Calculated properties

Calculations on Sn3SSe5 (R3) with rVV10 yield a calculated band-gap energy of 0.3 eV. Experiment gives Sn3SSe5 (alloy, P-3m1) an optical gap of 1.41 eV (300 K, piezoreflectance).

Calculations on NaGaSe₂ (I4̄2d) with vdW-DF3-opt2 yield a calculated band-gap energy of 1.7 eV.

With r²SCAN+rVV10, we obtain for NbVFe₂Sb₂ (P4̄m2) a calculated band-gap energy of 0.5 eV.

With hybrid DFT (HSE06), we obtain for SrCu₂SiSe₂Te₂ (C2) a calculated band-gap energy of 1.7 eV.

With hybrid DFT (HSE06), we obtain for FePtSi₂ (P4/mmm) a calculated band-gap energy of 0.0 eV.

With HSE03+SOC, we obtain for SrPdAs (P6₃/mmc) a calculated band-gap energy of 0.0 eV.

Calculations on Cu₂InBS₄ (I4̄) with CAM-B3LYP yield a calculated band-gap energy of 5.3 eV.

Calculations on In₅NP₄ (I4̄) with DFT (r2SCAN) yield a calculated band-gap energy of 0.6 eV.

Calculations on RhPt₂NiAl₄ (Cmmm) with HISS+SOC yield a calculated band-gap energy of 0.0 eV.

Calculations on Si2C (I-4m2) with AM05 yield a calculated band-gap energy of 0.0 eV.

Calculations on WV₂S₅Te (Cm) with HISS yield a calculated band-gap energy of 0.0 eV.

With SCAN, we obtain for double perovskite MgLa₂GeO₆ a calculated band-gap energy of 5.0 eV.

Calculations on SnGe3Si (Imm2) with hybrid DFT (HSE06) yield a calculated band-gap energy of 0.4 eV.

Calculations on Ba₂MnH₇ (Cm) (lattice fixed to that of Ba₂ReH₇) with hybrid DFT (HSE06) yield a calculated band-gap energy of 2.7 eV.

With hybrid DFT (HSE06), we obtain for Hf₂N₂S (P3̄m1) (uniaxially strained by +2.25% along [0001], zero transverse strain) a calculated band-gap energy of 1.4 eV.

With hybrid DFT (HSE06), we obtain for InAl₂P₃ (Immm) (lattice fixed to that of GaAl₂P₃) a calculated band-gap energy of 0.0 eV.

Calculations on SnPtS₂Se₂ (P6̄m2) with DFT-LDA yield a calculated band-gap energy of 0.0 eV.

Calculations on Hg₂Zn₃SSe₄ (R3m) (ε_biax = +3.6% in the (112̄0) plane) with hybrid DFT (HSE06) yield a calculated band-gap energy of 0.5 eV.

With DFT (PBEsol), we obtain for Pb2CdSSe2 (Imm2) a calculated band-gap energy of 0.2 eV.

With hybrid DFT (HSE06), we obtain for scheelite ZrGeO₄ a calculated band-gap energy of 5.8 eV.

With DFT (r2SCAN), we obtain for NiB4 (R-3m) (-1% biaxial strain in the (0001) plane) a calculated band-gap energy of 0.0 eV.

With DFT (PBEsol), we obtain for Cs3RbLi2P2 (Pm) (+1.5% uniaxial strain along [100]) a calculated band-gap energy of 1.0 eV.

With DD-RSH-CAM+SOC, we obtain for Bi3InS6 (R3m) (+3% biaxial strain in the (0001) plane) a calculated band-gap energy of 0.7 eV.

Calculations on Sr₂NbO₄ (I4/mmm) with OFR2 yield a calculated band-gap energy of 0.0 eV.

With DFT-LDA, we obtain for LaScCo₄Ni₂C₂ (I4/mmm) a calculated band-gap energy of 0.0 eV.

With GLLB-SC, we obtain for CaBeAsH (P3m1) a calculated band-gap energy of 2.7 eV.

With HISS, we obtain for Au₂Al (C2/m) (remark: doubtful: it relaxed to a cell whose proportions differ from the given one's by over 8%) a calculated band-gap energy of 0.0 eV. Experiment gives Au2Al (phase not stated) a band gap of 0 eV (metallic, no gap).

With hybrid DFT (HSE06), we obtain for Sr₂ZnSi₃ (Cm) (lattice fixed to that of Sr₂ZnAl₃) a calculated band-gap energy of 0.0 eV.

With WC, we obtain for CaBi₂TiO₆ (R3) a calculated band-gap energy of 3.0 eV.

Calculations on HfZrPt₂S₆Se₂ (Cm) with HSE06+D3(BJ) yield a calculated band-gap energy of 0.6 eV.

With PBEsol+DMFT, we obtain for CoRu₃Sn₈ (P422) a calculated band-gap energy of 0.0 eV.

Calculations on Zr₃TeSe₅ (P31m) (lattice fixed to that of Ti₃TeSe₅) with vdW-DF3-opt1 yield a calculated band-gap energy of 0.0 eV.